{"formula": "Zn5S4Se", "sg": "R3m, #160", "xc": "r²SCAN", "volume per atom [Å^3/atom]": 20.2}
{"formula": "Ca2Al3InO8", "sg": "Pm, #6", "xc": "r²SCAN", "volume per atom [Å^3/atom]": 11.2}
{"formula": "zinc aluminum telluride", "sg": "Fd-3m, #227", "xc": "PBEsol", "volume per atom [Å^3/atom]": 27.0}
{"formula": "Sc2Pt3Al", "sg": "R-3m, #166", "xc": "PBEsol", "volume per atom [Å^3/atom]": 16.6}
{"formula": "RbKTeSe", "sg": "P3m1, #156", "xc": "PET-OMat-S (machine-learned potential)", "volume per atom [Å^3/atom]": 42.5}
{"formula": "K2RbPS4", "sg": "I-42m, #121", "xc": "PBEsol", "volume per atom [Å^3/atom]": 30.5}
{"formula": "LuH2Cl", "sg": "R-3m", "xc": "r²SCAN+D3(BJ)", "volume per atom [Å^3/atom]": 13.3}
{"formula": "CuIn", "sg": "P63/mmc, #194", "case": "[1-100] axis strained uniaxially by +1.5%", "xc": "r²SCAN", "volume per atom [Å^3/atom]": 18.6}
{"formula": "FeIn3", "sg": "P42/mnm, #136", "xc": "HISS", "remark": "doubtful: a missing or small moment may come from starting with too little spin, or none", "volume per atom [Å^3/atom]": 20.3}
{"formula": "Zr2CoSi2", "sg": "Immm, #71", "xc": "MACE-MPA-0 (machine-learned potential)", "volume per atom [Å^3/atom]": 16.1}
{"formula": "LaLuZrGa2", "sg": "F222", "xc": "PET-OMAD-S (machine-learned potential)", "volume per atom [Å^3/atom]": 24.1}
{"formula": "Zr4PdHg", "sg": "P4/mmm, #123", "xc": "TM", "volume per atom [Å^3/atom]": 20.9}
{"formula": "CsIBr6", "sg": "R-3m, #166", "xc": "r²SCAN", "volume per atom [Å^3/atom]": 38.2}
{"formula": "TiZr2", "sg": "P6/mmm, #191", "xc": "r²SCAN+D3(BJ)-ATM", "volume per atom [Å^3/atom]": 20.5}
{"formula": "Sc2ZnO4", "sg": "R3m, #160", "case": "at 8 gigapascals", "xc": "SOGGA11", "volume per atom [Å^3/atom]": 12.0}
{"formula": "HP-Bi2O3", "sg": "P31c", "case": "+0.8% biaxial strain in the (10-10) plane", "xc": "PBEsol", "volume per atom [Å^3/atom]": 15.6, "experiment": "unstrained Bi2O3 (P-421c): volume 16.91 Å³/atom (diffraction)"}
{"formula": "In4PN2Sb", "sg": "P-4m2", "xc": "HSE06", "volume per atom [Å^3/atom]": 21.9}
{"formula": "Mg2La2Li2Si3Ge", "sg": "C2, #5", "xc": "r²SCAN", "volume per atom [Å^3/atom]": 20.9}
{"formula": "tetragonal lanthanum niobate", "xc": "PBEsol", "volume per atom [Å^3/atom]": 13.8, "experiment": "LaNbO4 (C2/c): volume 13.95 Å³/atom (diffraction)"}
{"formula": "MgLa2", "sg": "P4/mmm, #123", "xc": "SOGGA", "volume per atom [Å^3/atom]": 31.0}
{"formula": "AgInTe2O8", "sg": "C2/m", "xc": "r²SCAN", "volume per atom [Å^3/atom]": 16.0}
{"formula": "T′-La2CuO4", "sg": "I4/mmm", "case": "+3% biaxial strain in the (110) plane", "xc": "PBEsol", "volume per atom [Å^3/atom]": 14.6, "experiment": "unstrained La2CuO4 (Cmce): volume 13.58 Å³/atom (diffraction)"}
{"formula": "In5GaP5Sb", "sg": "Pmm2, #25", "xc": "GFN1-xTB (tight binding)", "volume per atom [Å^3/atom]": 26.7}
{"formula": "Ca4HfGe3O12", "sg": "P-1", "xc": "PBEsol", "volume per atom [Å^3/atom]": 11.0}